Computed values

With PBEsol, we obtain for Na2NiO2 (space group Immm) (+1% [100] uniaxial strain) a lattice constant a of 2.859 Å, a lattice constant b of 4.561 Å, a lattice constant c of 9.368 Å, a density of 3.715 g/cm³, a mean distance to the nearest neighbour of 2.053 Å and a shortest distance from Ni to its first shell of neighbours of 1.880 Å.

With PBEsol, we obtain for WTiRh3Al7 (space group P312) (remark: doubtful: it includes the strain energy of another functional's geometry) an energy of formation of -0.37 eV/atom.

Calculations on monoclinic ZrO2 (space group P21/c) (+2.25% biaxial strain in the (001) plane, other dimensions held) with LDA yield a mean electron mass of 1.53 m_e.

With PBEsol, we obtain for In3P2As (space group P3m1) (remark: doubtful: the gap is so narrow that the bands may be crossed or inverted) a calculated band gap of 0.14 eV.

Calculations on a sheet of Hf2ZrSnSe8 (+0.5% biaxial strain in its plane) with PET-OMat-S (machine-learned potential) yield an energy relative to the unstrained cell of 0.469 meV/atom and a mean in-plane stress, positive in tension of 0.353 N/m.

Calculations on GeSi5N8 (space group Pm) with HSEsol yield a calculated smallest direct gap of 5.514 eV.

Calculations on an isolated sheet of tantalum diselenide (-1% in-plane uniaxial strain perpendicular to the shortest lattice vector) with PET-MAD-S 1.6 (machine-learned potential) (remark: without LO-TO splitting) yield a top optical phonon of 262 cm-1.

Calculations on ordered Cd0.5Zn0.5MnSe2 (space group Pm) with PBE (remark: not the ground state) yield a mean distance from the Se site to its 4 nearest neighbours of 2.574 Å.

Calculations on ordered Ge0.5Si2Sn0.5C2 (space group P3m1) with SevenNet-0 (machine-learned potential) yield an elastic constant C44 of 50.22 GPa.

With PBEsol, we obtain for rock-salt titanium nitride an energy of formation of -2.01 eV/atom. In experiments on TiN (Fm-3m), the formation enthalpy is -336 kJ/mol (NaCl type, 298 K).

With LDA, we obtain for VSnS2Se2 (space group P3m1) ((0001) plane strained biaxially by +2.25%, remaining dimensions unchanged) a density of states within about 0.2 eV of the Fermi level of 0.351 states/eV per atom, a spin polarisation near the Fermi level of 80.97 % and a largest spin moment on one atom of 1.191 μB.

With PBEsol, we obtain for CePd2Si2 (space group I4/mmm) ((001)-plane biaxial strain: -2.4%) a calculated band gap of 0.00 eV. As measured, unstrained CePd2Si2 (I4/mmm) has a band gap of 0 eV (a metal, no gap).

With LDA, we obtain for TaNbC2 (space group Pmm2) a lowest optical phonon at the zone centre (negative if imaginary) of 119.9 cm⁻¹.

Calculations on alpha-quartz germanium dioxide with GW (G0W0 from PBEsol) yield a calculated smallest direct gap of 6.160 eV. Experiment gives GeO2 (P3221) a band gap of 6.6 eV (hexagonal, quartz type).

With GW (G0W0 from PBE), we obtain for β-GaSe (space group P63/mmc) a calculated band gap of 1.79 eV. As measured, it has a band gap of 2.0 eV.

With HSE06, we obtain for Sn2MgO3 (space group P4/nmm) a calculated band gap of 1.75 eV.

Calculations on CoPt2NiSi2 (space group R3m) (at 6 GPa) with r2SCAN yield a volume of 13.8 Å³/atom.

Calculations on TiMoS5 (space group Pmn21) (at p = 3 GPa) with RPBE yield a calculated band gap of 0.00 eV.

Calculations on LiCuBi2S6 (space group R3) with MACE-MPA-0 (machine-learned potential) yield an elastic constant C44 of 12.42 GPa.

Calculations on HfZr3CN3 (space group R3m) ([1-100] axis strained by +1.5%, remaining dimensions unchanged) with r2SCAN yield a mean distance to the nearest neighbour of 2.282 Å, a shortest distance from C to its first shell of neighbours of 2.297 Å and a longest distance from C to its first shell of neighbours of 2.321 Å.

Calculations on In4Sb3Bi (space group Cm) with PBEsol yield a mean distance from the In site to its 4 nearest neighbours of 2.845 Å.

Calculations on HfRu2IrO8 (space group P2/m) with LAK (remark: doubtful: it includes the strain energy of another functional's geometry) yield an energy of formation of -1.86 eV/atom.

With PBEsol, we obtain for ErVO4 (space group I-4m2) an energy of formation of -2.67 eV/atom.

Calculations on SnZrSe4 (space group I-4) ((001)-plane biaxial strain: +1%) with r2SCAN yield a volume of 33.2 Å³/atom.

Calculations on ordered GaTe0.5Se0.5 (space group P3m1) ((0001)-plane biaxial strain: -1.2%) with HSE06@PBE yield a calculated smallest direct gap of 0.962 eV. Experimentally, GaTe0.5Se0.5 (alloy, monoclinic, C2/m) has a band gap of 1.8 eV (nanostructure, photoluminescence).

With PET-MAD-S 1.6+D3(BJ) (machine-learned potential), we obtain for β-germanium nitride (starting from the P63 structure) a volume of 12.2 Å³/atom.

Calculations on AlLuO3 (space group P-3m1) with PBEsol yield a calculated band gap of 3.12 eV.

Calculations on BaMgFeH6 (space group F-43m) with GW (G0W0 from PBE) yield a calculated band gap of 2.14 eV.

Calculations on wurtzite gallium phosphide (space group P63mc) ((0001)-plane biaxial strain: +3%) with GLLB-SC yield a calculated band gap of 1.44 eV. Experimentally, GaP (P63mc) has a band gap of 2.19 eV (nanostructure, film, 10 K, photoluminescence excitation).

With PBE, we obtain for SrAl2Si2 (space group P-3m1) an energy of formation of -0.30 eV/atom.

Calculations on Cs2Mn3N2Se (space group P6/mmm) with PBE (remark: not the ground state) yield a density of 3.400 g/cm³, a lattice constant a of 6.482 Å and a mean distance from the Mn site to its 2 nearest neighbours of 1.871 Å.

With PBEsol, we obtain for SrIn2 (space group P6/mmm) (remark: doubtful: it relaxed to a cell whose proportions differ from the given one's by over 8%) a volume of 29.1 Å³/atom.